Simulation summary

DFT (LDA) gives GeSeSO8 (space group Cm) (remark: doubtful) a hole mass (harmonic mean over directions) of 3.638 m_e.
WC gives Ba2TaNO3 (space group Cmcm) (remark: doubtful) a hole mass (harmonic mean over directions) of 0.430 m_e.
DFT (r2SCAN) predicts that Ba1 Na2 S2 Se2 Sn1 (space group C2) has a bulk modulus of 30 GPa.
In experiments on MnS2 (Pa-3), the volume is 18.76 Å³/atom (diffraction). DFT (LDA) gives MnS2 (space group R-3m) a volume of 18 Å³/atom.
DFT (r2SCAN) predicts that Cd3HgO4 (space group Pm-3m) (remark: without LO-TO splitting) has a highest zone-center phonon frequency of 377 cm-1.
Measurements on BaSnO3 (Pm-3m) find a volume of 13.87 Å³/atom (diffraction). DFT (r2SCAN) predicts that cubic BaSnO3 has a volume of 14 Å³/atom.
In the lab, unstrained B1 N1 (F-43m) shows a volume of 5.91 Å³/atom (diffraction). HISS gives B1 N1 (space group F-43m) (+3.6% uniaxial strain along [001]) a volume of 6 Å³/atom.
hybrid DFT (HSE06) gives Ba2Zn4AlGaSn2 (space group Amm2) a volume of 24 Å³/atom.
DFT (r2SCAN) predicts that S2 Se1 Te1 Zn4 (space group Pm) (+1.6% uniaxial strain along [100]) has a longest distance from Te to its first shell of neighbours of 2.634 Å and a mean transverse strain of -0.363 %.
PET-OMat-S (machine-learned potential) gives TiNi2 (space group Fd-3m) a volume of 12 Å³/atom.
DFT-PBEsol predicts that Cd3 Hg2 S8 Zn3 (space group P3m1) (-1% biaxial strain in the (0001) plane) (remark: without LO-TO splitting) has a highest zone-center phonon frequency of 337 cm-1.
DFT (r2SCAN) predicts that Mg2ZrGeN4 (space group Pmn21) has a static dielectric constant of 10.